HSE06 run on SrMgO₄ [C2], +1% biaxial strain in the (100) plane finished: onset of strong absorption (10 per μm) = 5.618 eV, reflectance at 589 nm = 6.572 %, refractive index at 589 nm = 1.690, extinction coefficient at 589 nm = 0.000, refractive index at 193 nm = 1.942, extinction coefficient at 193 nm = 0.231
r2SCAN run on Cr₃Fe [Cmcm], -1.6% biaxial strain in the (001) plane finished: volume = 11.1 Å³/atom
HSE03 run on Co₃Ru₂Cu₂ [C2/m] finished: net magnetic moment = 1.09 μB/atom
HSE06 run on Cd₂SeTe [P3m1], +1% biaxial strain in the (11-20) plane finished: strain normal to the (11-20) plane = -0.960 %
PBEsol run on Mn₃Pt [P-4m2], +1.6% uniaxial strain along [100] finished: computed band gap = 0.00 eV; vs experimental value: unstrained Mn3Pt (cubic L1_2, Pm-3m): band gap = 0 eV (metallic, no gap)
N12 run on InCuS [R-3m] finished: formation energy = 0.04 eV/atom
r²SCAN+D3(BJ) run on Cl₃F [Cmc2₁] finished: formation energy = -0.32 eV/atom
r²SCAN+rVV10 run on Ti₂SiPTe₂ [P-4m2] finished: volume = 20.2 Å³/atom
HSE06 run on Y4C3 [I-43d], at 3 GPa finished: volume = 16.7 Å³/atom
r2SCAN run on ZnSiN₂ [R-3m], on the lattice of ZnCN2 finished: density of states within about 0.2 eV of the Fermi level = 0.116 states/eV per atom
PBEsol run on Pd12In2AlGa [I4/mmm], on the lattice of Ni12In2AlGa finished: density of states within about 0.4 eV of the Fermi level = 0.590 states/eV per atom
evGW@r²SCAN run on KAgHgS₂ [C2/m], +3% biaxial strain in the (010) plane finished: computed band gap = 1.10 eV
PBEsol run on CoNiSe₃ [R-3] finished: formation energy = -0.31 eV/atom
v2-sregTM run on Ti₂Se₃Te [P-6m2], -1.2% uniaxial strain along [0001] finished: density of states within about 0.4 eV of the Fermi level = 0.613 states/eV per atom
DD-r²SCANH run on C₆H₁₂P₂O₈ [P-1] finished: computed smallest direct gap = 5.294 eV
PBEsol run on Nb₆MnMg [Pm-3] (remark: doubtful) finished: density of states within about 0.2 eV of the Fermi level = 0.656 states/eV per atom
r2SCAN run on Te₂O₃F₂ [P-1], +2.4% uniaxial strain along [100] finished: computed band gap = 3.86 eV
SevenNet-l3i5 (machine-learned potential) run on FeRu₅Sn₆ [C2/m] finished: bulk modulus = 131 GPa
r2SCAN run on Ga₆AlSb₃As₄ [Imm2] finished: density = 5.202 g/cm³, mean distance to the nearest neighbour = 2.526 Å, lattice constant a = 4.160 Å, lattice constant b = 4.161 Å, lattice constant c = 40.96 Å, mean distance from the Sb site to its 4 nearest neighbours = 2.614 Å
r2SCAN run on PtCo₄Ni₃ [P3m1] finished: elastic constant C13 = 122.4 GPa, elastic constant C33 = 373.6 GPa, elastic constant C44 = 69.46 GPa, largest spin moment on one atom = 1.988 μB, Poisson's ratio (Hill average) = 0.309, longitudinal speed of sound in a polycrystal = 5.583 km/s
AM05 run on MgHfTe₂ [P6₃/mmc] finished: density of states within about 0.2 eV of the Fermi level = 0.074 states/eV per atom
PET-OMat-S (machine-learned potential) run on HfTaNbN₃ [P3m1] finished: volume = 11.2 Å³/atom
MACE-MPA-0 (machine-learned potential) run on Mn2PdAuSb2 [P-4m2] finished: bulk modulus = 81 GPa
r2SCAN run on Zr₂PdNi₃In₂ [P-4m2] finished: elastic constant C33 = 199.7 GPa, elastic constant C44 = 65.92 GPa, Poisson's ratio (Hill average) = 0.350, longitudinal speed of sound in a polycrystal = 4.953 km/s, transverse speed of sound in a polycrystal = 2.380 km/s, elastic Debye temperature = 315.8 K